cobalt silicide (Co₃Si₂) (R-3m) was studied in SevenNet-l3i5 (machine-learned potential), where its formation enthalpy equals -0.42 eV/atom.
Within WC, Ta₅Mn₄Co intermetallic (P4/mmm) is found to have a density of states N(E) averaged over approximately EF ± 0.2 eV of 0.394 states/eV per atom, a spin polarization near the Fermi level of 19.27 % and a largest atomic spin magnetic moment of 1.240 μ_B.
cesium sodium hafnium telluride (Cs₂Na₂HfTe₄) (C222) was studied in MN15-L, where its theoretical band-gap energy equals 2.13 eV.
CuAlTe2 (I-42d) was studied in WC, where its theoretical minimum direct band gap equals 1.071 eV. Experimentally, it has a band gap of 2.06 eV.
ScNbMnFe intermetallic (P4₂/mmc) (biaxially strained by +1.5% in the (001) plane) was studied in DFT (r2SCAN), where its net spin moment equals 0.81 μ_B/atom.
Within DFT (r2SCAN), Ag1 B2 F8 Ni1 (P-3m1) is found to have an atomic volume of 13.3 Å^3/atom.
Within rev-vdW-DF2, SeO2 (Pmc21) (+1.5% biaxial strain in the (100) plane, other dimensions held) (remark: doubtful: it relaxed to a cell whose proportions differ from the given one's by over 8%) is found to have an onset energy of strong light absorption (abs. coeff. 10/μm) of 3.812 eV, a reflectance (589 nm) of 16.18 %, a RI at 589 nm of 2.346, an imaginary part of the refractive index at 589 nm of 0.000, a RI at 193 nm of 1.722 and an imaginary part of the refractive index at 193 nm of 1.555. In the lab, unstrained SeO2 (P42/mbc) shows a refractive index of 1.76 (at 589 nm).
Within r2SCAN+D3(BJ), C₂H₆Cl₂SO (P2₁) is found to have an atomic volume of 12.7 Å^3/atom.
NbAu₃ intermetallic (Pmmn) was studied in DFT-PBEsol, where its atomic volume equals 17.0 Å^3/atom.
Within HSEsol+SOC, AgInGa₅ intermetallic (P4/mmm) (biaxially strained by +2.4% in the (110) plane) (remark: doubtful) is found to have an E_strain of 3.019 meV per atom.
Within DFT (r2SCAN), Cu4Al (P213) (+1% biaxial strain in the (110) plane) is found to have an E_strain of 1.586 meV per atom and a mean in-plane stress σ∥ (positive = tensile) of 2.267 GPa.
Within DFT (r2SCAN), Ba1 Se1 Sr3 Te3 (Amm2) (+2% (010) biaxial strain, out-of-plane dimension fixed) is found to have a theoretical minimum direct band gap of 2.196 eV.
BaRuAs (P4/nmm) was studied in rVV10, where its atomic volume equals 28.8 Å^3/atom.
manganese mercury sulfide (Mn₃HgS₄) (Pmm2) (with the lattice vectors of Cd₃HgS₄) was studied in hybrid DFT (HSE06), where its largest atomic spin magnetic moment equals 4.567 μ_B.
Ag1 Al1 Hg2 S2 Se2 (P1) was studied in TM (remark: doubtful: it includes the strain energy of another functional's geometry), where its formation enthalpy equals -0.36 eV/atom.
Within AM05, calcium copper silicide (CaCu₂Si₂) (I4/mmm) (at a pressure of 16 GPa) is found to have a density of states N(E) averaged over approximately EF ± 0.2 eV of 0.285 states/eV per atom.
Within DFT-PBEsol, tantalum boride (Ta₂B) (I4/mcm) is found to have a density of states N(E) averaged over approximately EF ± 0.2 eV of 0.472 states/eV per atom.
Within LAK, magnesium scandium oxide (MgSc₃O) (Cmmm) is found to have a density of states N(E) averaged over approximately EF ± 0.2 eV of 0.547 states/eV per atom.
Within DFT-PBEsol, RuMn intermetallic (P4/mmm) is found to have a shear sound speed (polycrystalline) of 3.927 km s⁻¹ and a Debye temperature from elastic wave velocities of 563.0 K.
Within DFT (LDA), PtCoSn intermetallic (C2/m) (with the lattice vectors of PtCoGa) is found to have a density of states N(E) averaged over approximately EF ± 0.2 eV of 0.814 states/eV per atom, a spin polarization near the Fermi level of -23.41 % and a largest atomic spin magnetic moment of 0.319 μ_B.
Co4 Ge1 La2 Sb3 (P-4m2) was studied in DFT (r2SCAN), where its atomic volume equals 19.2 Å^3/atom.
strontium tungsten oxide (Sr₂W₃O₈) (C2/m) (biaxially strained by -3.6% in the (010) plane) was studied in vdW-DF-cx, where its density of states N(E) averaged over approximately EF ± 0.4 eV equals 0.121 states/eV per atom.
Within DFT (r2SCAN), MnFe₄Co₁₅ intermetallic (P4/mmm) is found to have a density of states N(E) averaged over approximately EF ± 0.4 eV of 0.732 states/eV per atom, a spin polarization near the Fermi level of -63.63 % and a largest atomic spin magnetic moment of 3.463 μ_B.
Within r2SCAN+D3(BJ), Cl10 H6 Pb4 Si4 (P-1) (at a pressure of 4.5 GPa) is found to have an atomic volume of 19.6 Å^3/atom.
Within hybrid DFT (HSE06), magnesium gallium tin nitride (MgGa₂SnN₄) (Pmm2) (-2.4% [010] uniaxial strain) is found to have a theoretical minimum direct band gap of 1.797 eV, an E_strain of 5.233 meV per atom and a σ_uniaxial (tensile > 0) of -5.571 GPa.
BaHgIn intermetallic (P6₃/mmc) was studied in DFT-PBEsol, where its lowest zone-centre optic mode frequency (negative when imaginary) equals 45.47 cm⁻¹.
Ag₂CuAl₃ intermetallic (P3m1) was studied in DFT (r2SCAN), where its atomic volume equals 15.5 Å^3/atom.
C₂H₇NS (Cc) was studied in HSE06+D3, where its unit-cell parameter a equals 5.168 Å, its lattice parameter c equals 8.779 Å, its density ρ equals 1.241 g/cm3, its nearest-neighbor distance averaged over all atoms equals 1.141 Å, its cell angle beta (conventional cell) equals 100.5 degrees and its minimum distance from C to its nearest neighbors equals 1.091 Å. Experimentally, it has a = 5.187, b = 9.311, c = 8.847 Å (193 K, X-ray diffraction, on the paper's own axes).
Within DFT (r2SCAN), La₉Fe₂Sn₃ intermetallic (P-3m1) is found to have a density ρ of 6.729 g/cm3, a nearest-neighbor distance averaged over all atoms of 2.822 Å, a unit-cell parameter a of 7.357 Å, a lattice parameter c of 9.044 Å and an avg. NN distance at the Fe site (6 neighbors) of 2.603 Å.
Within hybrid DFT (HSE06), lithium niobium sulfide (Li₇Nb₁₂S₂₄) (P-1) is found to have a theoretical band-gap energy of 0.00 eV.
Ti7Bi (I4/mmm) was studied in DFT (LDA), where its density of states N(E) averaged over approximately EF ± 0.2 eV equals 1.408 states/eV per atom.
Within WC, FeCo₂Al₄ intermetallic (I4/mmm) is found to have a net spin moment of 0.00 μ_B/atom.